Q: What does DFT-LDA give for Co2S (Cmcm) (+3% shear strain between [001] and [100])?
A: The D(E) averaged from about 0.2 eV below to about 0.2 eV above E<sub>F</sub> is 0.978 states/eV per atom.

Q: What does GGA-PBEsol give for Ge2MgSSe2 (P-3m1)?
A: The K<sub>0</sub> is 68 GPa.

Task: estimate the GGA-PBEsol result for magnesium mercury zinc telluride (MgHgZn<sub>2</sub>Te<sub>4</sub>) (Amm2, no. 38).
Answer: volume per atom 31 Å³/atom

Q: What does MACE-MPA-0 (machine-learned potential) give for ZrRuOsAl intermetallic (F-43m, no. 216) (using the ZrRuFeAl cell parameters)?
A: The longitudinal wave velocity of the polycrystalline aggregate is 6.153 km s⁻¹, the transverse sound velocity v<sub>t</sub> of the polycrystalline aggregate is 3.259 km s⁻¹ and the θ<sub>D</sub> from the mean sound velocity is 439.2 K.

Task: estimate the GGA-PBEsol result for double perovskite LiLa<sub>2</sub>RuO<sub>6</sub> (under biaxial strain of +2.4% in the (001) plane).
Answer: maximum spin magnetic moment on a single atom 1.871 Bohr magnetons, median optical excitation energy 5.819 eV, strain energy 6.723 meV per atom and mean in-plane stress (negative in compression) 3.893 GPa
Measurements on unstrained LiLa2RuO6 (P21/c) find an ordered moment of 2.2 μB (for Ru, give or take 0.2, by neutron diffraction).

Q: What does GGA-PBEsol give for KBaBi intermetallic (F-43m, no. 216)?
A: The lowest q = 0 optical phonon frequency ν<sub>opt</sub> (minus sign if imaginary) is 79.91 1/cm and the birefringence n<sub>∥</sub> − n<sub>⊥</sub> relative to the optic axis is 0.000.

Q: What does HSE06+D3 give for C<sub>10</sub>H<sub>14</sub>O<sub>4</sub>Pt (P-1, no. 2) (under biaxial strain of -0.8% in the (001) plane)?
A: The theoretical VBM–CBM gap is 3.6 eV.

Task: estimate the HSE result for C10HgMn2O10 (P-1) (at 1.5 GPa).
Answer: theoretical E<sub>g</sub> (direct) 3.841 eV

Q: What does DFT-LDA give for Hg2Cd6S7Se (P3m1) (+2% biaxial strain in the (11-20) plane)?
A: The theoretical VBM–CBM gap is 0.2 eV.

Q: What does HSE give for AuSbSe (C2/m, no. 12) (pressurized to 2 GPa)?
A: The theoretical VBM–CBM gap is 0.0 eV.

Task: estimate the r²SCAN+rVV10 result for Ni3AuIn2 (P6/mmm).
Answer: theoretical VBM–CBM gap 0.0 eV

Task: estimate the LDA+SOC result for TiRuPtCu intermetallic (Pmmm, no. 47) (pressurized to 6 GPa).
Answer: volume per atom 13 Å³/atom

Q: What does rVV10 give for C8H6S2 (P21/c)?
A: The theoretical E<sub>g</sub> (direct) is 2.514 eV.

Q: What does WC give for Sc<sub>2</sub>BiSbO<sub>6</sub> (R3, no. 146)?
A: The formation energy is -2.6 eV per atom.

Task: estimate the r²SCAN result for Y2AlBN4 (P-6m2) (on the lattice of In2AlBN4).
Answer: D(E) averaged from about 0.2 eV below to about 0.2 eV above E<sub>F</sub> 0.473 states/eV per atom

Q: What does GGA-PBEsol give for LaPt<sub>2</sub>GeSb (P4/nmm, no. 129)?
A: The volume per atom is 21 Å³/atom.